{"formula": "Ni3Co3FeMn", "sg": "P-4m2", "case": "+2% biaxial strain in the (001) plane", "xc": "MEAM (force field)", "cell volume per atom [A^3/atom]": 11.4}
{"formula": "RuZrSr2O6", "sg": "P4/mmm", "case": "at 2 GPa", "xc": "GGA-PBE", "remark": "doubtful", "electron spin polarization in an energy window around E_F [%]": -49.80}
{"formula": "Sb2FeGaO6", "sg": "R3", "case": "-3% biaxial strain in the (0001) plane, other dimensions held", "xc": "GGA-PBEsol", "average distance from each atom to its closest neighbor [angstrom]": 1.942, "smallest first-neighbour distance of oxygen [angstrom]": 1.897, "d_max from O to its first coordination shell [angstrom]": 2.138}
{"formula": "BAlAsSb", "sg": "Pmm2", "xc": "SCAN", "DOS within ~0.2 eV of E_F [states/eV per atom]": 0.038}
{"formula": "HfCrAgS4", "sg": "P2/m", "xc": "GGA-PBEsol", "smallest first-neighbour distance of hafnium [angstrom]": 2.506, "d_max from Hf to its first coordination shell [angstrom]": 2.509}
{"formula": "PdP2", "sg": "C2/c", "case": "+0.5% biaxial strain in the (001) plane", "xc": "DFT-LDA", "cell volume per atom [A^3/atom]": 16.2}
{"formula": "CuRuCo6Ta4", "sg": "Cm", "xc": "PET-OMat-S (machine-learned potential)", "remark": "without LO-TO splitting", "maximum zone-center phonon frequency (no LO-TO splitting) [cm⁻¹]": 355}
{"formula": "Zn4Gd7Li4Si10", "sg": "Cmmm", "xc": "PBE+U", "cell volume per atom [A^3/atom]": 18.8}
{"formula": "FeNaO2", "sg": "C2/m", "case": "+1.6% biaxial strain in the (100) plane", "measured": "unstrained FeNaO2 (R-3m): saturation moment per atom = 1.25 μB (in a saturating field, pulsed-field magnetization to 25 T)", "xc": "GGA-PBE", "total magnetic moment per atom [μB/atom]": 0.00}
{"formula": "AlMg10As", "sg": "Amm2", "case": "+2.4% uniaxial strain along [010]", "xc": "GGA-PBE", "DOS within ~0.4 eV of E_F [states/eV per atom]": 0.395}
{"formula": "Ca2FeO2Cl2", "sg": "I4/mmm", "xc": "MACE-MPA-0 (machine-learned potential)", "softest optical mode frequency at q = 0 (negative if unstable) [cm⁻¹]": 73.96}
{"formula": "Hg5CdS6", "sg": "Pm", "case": "-1.5% biaxial strain in the (001) plane", "xc": "r²SCAN", "remark": "doubtful: it includes the strain energy of another functional's geometry", "strain energy [meV/atom]": -1.510}
{"formula": "BiSbO4", "sg": "Cmmm", "measured": "BiSbO4 (C2/c): volume = 12.86 Å³/atom (293 K, diffraction)", "xc": "DFT-LDA", "cell volume per atom [A^3/atom]": 14.2}
{"formula": "rocksalt HfC", "xc": "WC", "DOS within ~0.2 eV of E_F [states/eV per atom]": 0.143}
{"formula": "SrCsCl3", "sg": "Cmcm", "case": "-0.75% biaxial strain in the (100) plane", "xc": "PBEsol+D3(BJ)", "remark": "doubtful: it relaxed to a cell whose proportions differ from the given one's by over 8%", "hole eff. mass (directional harmonic avg.) [m₀]": 1.496, "strain energy [meV/atom]": 0.581, "mean biaxial stress (tension positive) [GPa]": -0.423}
{"formula": "WZrS4", "sg": "P-6m2", "case": "-1.5% biaxial strain in the (0001) plane", "xc": "GFN1-xTB (tight binding)", "remark": "doubtful: it relaxed to a cell whose proportions differ from the given one's by over 8%", "cell volume per atom [A^3/atom]": 18.6}
{"formula": "ordered CuIn0.5Ga0.5O2", "sg": "P-3m1", "xc": "GW (G0W0@PBE)", "calculated min. direct gap [eV]": 2.062}
{"formula": "AgCu2NiF7", "sg": "P-1", "xc": "PBE+U", "largest single-site spin moment (m_max) [Bohr magnetons]": 1.830}
{"formula": "ordered Sn0.5Ge0.5O2", "sg": "P2/c", "case": "-3.6% biaxial strain in the (100) plane, other dimensions held", "xc": "GGA-PBEsol", "softest optical mode frequency at q = 0 (negative if unstable) [cm⁻¹]": 145.3, "average ε_∞": 4.397, "polarization-averaged long-wavelength refractive index": 2.097}
{"formula": "NiCo4Si10", "sg": "Immm", "case": "-1.6% biaxial strain in the (001) plane", "xc": "r²SCAN", "d_max from Co to its first coordination shell [angstrom]": 2.315, "relative change in the (001) interplanar spacing [%]": 1.244}
{"formula": "Fe3RuSi4", "sg": "R3", "case": "-0.5% biaxial strain in the (0001) plane", "xc": "GGA-PBEsol", "cell volume per atom [A^3/atom]": 11.2}
{"formula": "ordered InGa0.5Al0.5O3", "sg": "P-6m2", "xc": "DFT-LDA", "heat of formation [eV/atom]": -2.39}
{"formula": "SnGaCu", "sg": "I4mm", "xc": "GGA-PBE", "DOS within ~0.2 eV of E_F [states/eV per atom]": 0.422, "mean Fermi speed [10⁵ m/s]": 10.72}
{"formula": "Ti3ZrO8", "sg": "Pmm2", "case": "on the lattice of Hf3ZrO8", "xc": "r2SCAN+rVV10", "remark": "doubtful", "CBM effective mass [m₀]": 1.03}
{"formula": "Y2PCl2F", "sg": "Pmmm", "xc": "GGA-PBEsol", "calculated electronic band gap [eV]": 0.00}
{"formula": "Pb2NCl", "sg": "R-3m", "case": "at 3 GPa", "xc": "GGA-PBE", "unit-cell parameter a [angstrom]": 3.728, "unit cell dimension c [angstrom]": 21.95, "crystal density [g/cm^3]": 8.744, "average distance from each atom to its closest neighbor [angstrom]": 2.704, "smallest first-neighbour distance of lead [angstrom]": 2.563, "d_max from Pb to its first coordination shell [angstrom]": 2.563}
{"formula": "Sr2AlBiO6", "sg": "P4/mmm", "xc": "SevenNet-l3i5 (machine-learned potential)", "C44 [GPa]": 76.46, "polycrystalline Poisson's ratio ν (Hill average)": 0.224, "longitudinal sound speed in the polycrystalline material [km/s]": 6.157, "transverse sound velocity v_t of the polycrystalline aggregate [km/s]": 3.670, "Debye temperature (elastic) [K]": 508.4}
{"formula": "In3GaSc2N6", "sg": "Cm", "xc": "GGA-PBEsol", "smallest first-neighbour distance of indium [angstrom]": 2.250, "d_max from In to its first coordination shell [angstrom]": 2.433}
{"formula": "γ-In2S3", "sg": "P-3m1", "case": "-1% biaxial strain in the (0001) plane", "measured": "unstrained In2S3 (R-3c): volume = 21.83 Å³/atom (diffraction)", "xc": "PBE+D3(BJ)", "cell volume per atom [A^3/atom]": 22.2}
{"formula": "YKF2I2", "sg": "R3m", "xc": "PBE+D3(BJ)", "remark": "doubtful", "static dielectric constant ε_0": 11.4}
{"formula": "B2NP", "sg": "P-6m2", "xc": "rVV10", "bulk elastic modulus [GPa]": 88}
{"formula": "ZrNbPb2O6", "sg": "Fm-3m", "xc": "MACE-MPA-0 (machine-learned potential)", "remark": "without LO-TO splitting", "maximum zone-center phonon frequency (no LO-TO splitting) [cm⁻¹]": 672}